DFT (LDA) gives trigonal Te [P3121] ((0001) biaxial strain, ε = +2.4%) an average volume per atom of 31.8 Å³ per atom. Experiment gives unstrained Te (P3121) a volume of 33.94 Å³/atom (diffraction).
DFT-PBE predicts that In2Ga3As5 [R3m] (+1% biaxial strain in the (0001) plane) has an ε_⊥ (normal to the (0001) plane) of -0.469 %.
PET-MAD-S 1.6+D3(BJ) (machine-learned potential) gives Bi2TeSe [P3m1] (-4.5% strain along [1-100], no Poisson relaxation) a strain energy of 14.61 meV atom⁻¹ and a tension-positive uniaxial stress of -3.374 GPa.
PET-OMat-S (machine-learned potential) gives Sc3GaN4 [P21/m] an average volume per atom of 11.1 Å³ per atom.
SevenNet-l3i5 (machine-learned potential) gives HfZrO4 [P-4m2] (-1.6% uniaxial strain parallel to [001]) a strain energy of 2.261 meV atom⁻¹ and a tension-positive uniaxial stress of -3.993 GPa.
HSE06@PBE gives Cs2SnI6 [Fm-3m] (-2% uniaxial strain along [111]) a calculated smallest direct gap of 0.923 eV.
DFT-PBEsol gives MgAl2O4 spinel [Fd-3m] an average volume per atom of 9.5 Å³ per atom. In experiments on it, the volume is 9.42 Å³/atom (diffraction).
DFT (r2SCAN) predicts that Cd3Se2Te [P3m1] (P3m1 ordered phase, 17% dissimilar pairs) has an energy measured from that of the P3m1 ordering with an unlike-pair fraction of 33% of -1.065 meV atom⁻¹.
DFT-PBE predicts that CdZnO2 [R3m] (-1% biaxial strain in the (11-20) plane) (remark: without LO-TO splitting) has a highest optical phonon frequency at Γ of 520 1/cm.
PBE+D3 gives SbO2 [P42/mnm] a density of electronic states g(E) within roughly 0.2 eV on either side of the Fermi level of 0.318 states/eV per atom and a ΔE (vs. C2/c phase) of 176.6 meV atom⁻¹.
DFT-PBEsol predicts that HfRuP [P-62m] (-2% biaxial strain in the (11-20) plane) has an average volume per atom of 14.3 Å³ per atom.
revPBE predicts that ScInN2 [P3m1] (at p = 5 GPa) has a calculated smallest direct gap of 1.693 eV.